Calculated properties

Au2BiSe (gold bismuth selenide) (No. 166) by HISS => computed E_gap 0.00 eV
AgIn2AsSe2 (I-4m2) by WC => volume per atom 27.6 A^3/atom
Sn2Ta2S7Se (No. 156), at 1 GPa by r2SCAN+D3(BJ) => volumetric change -2.749 %
gupeiite (Fe3Si), under uniaxial strain of -4.5% in the [111] direction, other dimensions fixed by HSE => magnetic moment 1.98 μB/atom [observed: unstrained Fe3Si (Fm-3m): saturation moment per atom 1.2 μB (saturation magnetization)]